Simulation summary

compound; space group; system; theory; remark; result; measured
Ga(NH2)F2; Pnma, orthorhombic; -; HSE06; -; calculated minimum direct band gap 6.59 eV; -
Hf3Pt2CuIn2Sb; I-4m2, tetragonal; -; HSE06; -; calculated band gap E_g 0.47 eV; -
WMoO6; P-6, hexagonal; -; r2SCAN; -; heat of formation -2.10 eV per atom; -
Ni12Ga4B(111); Im-3m, cubic; slab: large; RPBE; -; "RPBE E_ad(H2O) -0.18 eV; RPBE E_ad(NH3) -0.89 eV; DFT-RPBE adsorption energy of H2O relative to that of NH3 0.71 eV"; -
Hf12O23(021); P1, triclinic; -; r2SCAN; may be polar; γ_surf 1.49 J/m^2; -
Cd15Zn16AlPTe31; P1, triclinic; -; HSEsol; -; atomic volume 30.4 Å³/atom; -
Li2CdTe2; R3m, rhombohedral; -; r2SCAN+rVV10; -; "D_calc 4.58 g/cc; atomisation energy per atom 2.82 eV per atom"; -
SnTa2O6; P-1, triclinic; -; r2SCAN; -; "D_calc 6.60 g/cc; atomisation energy per atom 6.69 eV per atom"; -
Cu3Si; Pmmn; -; r2SCAN; -; "area-weighted mean surface energy from the Wulff construction 1.32 J/m^2; flatness of the equilibrium crystal shape 1.03; elongation of the crystal's equilibrium form 1.08; ECS sphericity 0.94; E_f of a 5 nm nanoparticle 0.058 eV per atom"; -
BiO2; P21/c, monoclinic; -; r2SCAN; -; calculated band gap E_g 0.69 eV; BiO2 (C2/c): optical gap 2.0 eV (at an unstated temperature)
Al2SeO6; P42/mnm, tetragonal; interstitial Cu atom (Cu_i); the study of a defect (r2SCAN, against HSE06's band edges); -; "ΔH_f of the defect at E_F = E_VBM + E_g/2 in its most favorable growth limit 4.68 eV; mid-gap formation enthalpy ΔH_f of the Cu interstitial (Δμ_Cu = 0 relative to the element) 3.20 eV"; -
Cs4Na3CaSbTe3; C2/m; (001) surface; HSE06, as a correction to r2SCAN+rVV10; -; "ionisation energy calculated with HSE06 2.41 eV; electron affinity χ of the lowest-energy surface calculated with HSE06 0.15 eV"; -
LiAlGe2N4; I-42m, tetragonal; -; r2SCAN; -; atomic volume 10.6 Å³/atom; -
W24N47H; C2; -; r2SCANh; -; calculated band gap E_g 0.67 eV; -
KNiP3O9(10-10); R3, rhombohedral; -; HSE06, with the vacuum from r2SCAN+rVV10; -; electron affinity χ of the lowest-energy surface calculated with HSE06 3.35 eV; -
Heusler TmAu2In; Fm-3m; -; r2SCAN; -; "shear modulus 27 GPa; modulus of elasticity 74 GPa"; -
Sr2MgRuSi2; P4/nmm; -; PBEsol; -; atomic volume 23.3 Å³/atom; -
SiO2; C2/m; (001) surface; r2SCAN; -; ionization potential 8.47 eV; SiO2 (amorphous): ionisation energy 9.4 eV
BaSrAlTaO6(11-24); P63/mmc, hexagonal; -; r2SCAN; perhaps lowered by a distortion; γ_surf 1.53 J/m^2; -
Ga2Si5O13; C2/c, monoclinic; -; r2SCAN+rVV10; -; atomic volume 8.2 Å³/atom; -
PtSnSbS4Cl3; P-1, triclinic; -; r2SCAN+rVV10; -; "D_calc 4.40 g/cc; E_compound − E_competing phases 23 meV per atom; atomisation energy per atom 3.55 eV per atom"; -
MgGa2Se4; R-3m, rhombohedral; -; HSE06+D3; -; "calculated minimum direct band gap 1.37 eV; calculated E_g (with SOC) 1.23 eV; D_calc 4.92 g/cc; E_compound − E_competing phases 9 meV per atom"; band gap 2.2 eV (290 K, optical absorption)
Zr2NiP2; P63/mmc, hexagonal; interstitial He atom (He_i); r2SCAN; -; "interstitial helium binding energy -2.86 eV; relaxation volume of one He interstitial 6.7 Å³; difference in total cell magnetic moment (with minus without one interstitial He atom) 0.00 μB"; -
MgNi18Pt33Ag8; P-3m1, trigonal; -; r2SCAN; -; heat of formation -0.13 eV per atom; -